First-principles data

| compound | space group | case | experimental value | method | remark | result |
|---|---|---|---|---|---|---|
| La2Zr2O7 | Fd-3m | - | bulk modulus 168 GPa (powder, synchrotron XRD in a diamond anvil cell) | MS2 | - | K0 168 GPa |
| rock-salt BaO | Fm-3m | - | - | r²SCANh | - | mean atomic volume 21.2 Å^3/atom |
| hexagonal close-packed Tb | - | - | volume 31.97 Å³/atom (diffraction) | BEEF-vdW | - | mean atomic volume 32.3 Å^3/atom |
| B1 GdAs | - | - | formation enthalpy -74.4 kcal/mol (NaCl structure) | r²SCAN+D3 | - | heat of formation -1.77 eV/atom |
| trigonal Br9 Rb3 Sb2 | #164 | - | - | r²SCAN, corrected for spin-orbit coupling | - | heat of formation -1.28 eV/atom |
| monoclinic Ga2Se3 | - | - | Ga2Se3 (cubic, F-43m): formation enthalpy -0.8474 eV/atom (298 K) | r²SCAN+D3 | - | heat of formation -0.70 eV/atom |
| dhcp La | P63/mmc | - | shear modulus 14.3 GPa (α, dhcp), Young's modulus 38.4 GPa (hcp), Poisson's ratio 0.288 (derived from other measured elastic data) | B3LYP | - | shear modulus of a randomly oriented polycrystal 13.9 GPa; tensile modulus (isotropic) 35.5 GPa; ν (polycrystalline) 0.276; single-crystal elastic constant C11 46.5 GPa; single-crystal elastic constant C12 19.4 GPa; single-crystal elastic constant C13 14.0 GPa |
| skutterudite CoAs3 | #204 | - | - | HSE06+D3 | without LO-TO splitting | highest-frequency Γ mode without LO–TO splitting 363 cm^-1 |
| orthorhombic Fe4 O5 | #63 | - | bulk modulus 201 GPa (high-pressure Fe4 O5, powder, 300 K, synchrotron XRD in diamond-anvil cell) | r²SCAN+U | - | K0 189 GPa |
| orthorhombic Ba2 Gd1 In1 Se5 | #36 | - | volume 29.57 Å³/atom (153 K, diffraction) | r²SCANh | - | mean atomic volume 30.6 Å^3/atom |
| rutile SnO2 | #136 | - | - | HSE06+D3 | the highest polar mode's | νTO(Γ) 621 cm^-1 |
| MgCu2-type LaAl2 | - | - | - | r²SCAN | - | cohesive energy per atom 4.25 eV/atom |
| CrB-type HfPt | - | - | formation enthalpy -226 kJ/mol (experimental value quoted from Gachon et al.) | GGA-PBE | - | heat of formation -1.12 eV/atom |
| rock-salt SrSe | #225 | - | - | revPBE | - | shear modulus of a randomly oriented polycrystal 25.5 GPa; tensile modulus (isotropic) 62.4 GPa; ν (polycrystalline) 0.224; single-crystal elastic constant C11 82.9 GPa; single-crystal elastic constant C12 15.1 GPa; single-crystal elastic constant C13 15.1 GPa |
| monoclinic As1 Na1 S2 | #14 | at the r2SCAN geometry | band gap 2.23 eV | HLE17 | - | theoretical bandgap 1.85 eV |
| cubic Cd1 Cu3 O12 Ti4 | #204 | - | - | HSE06+D3 | - | theoretical direct gap Eg^dir 3.41 eV |